First-principles data

Calculations on BiScO3 (R3c) with r2SCAN+rVV10 yield a V/N of 13.6 Å3/atom. As measured, BiScO3 (C2) has a volume of 13.73 Å³/atom (diffraction).

Calculations on Ga2Al4N5As (Cm) with r2SCAN+D3(BJ) yield a computed Eg of 0.00 eV.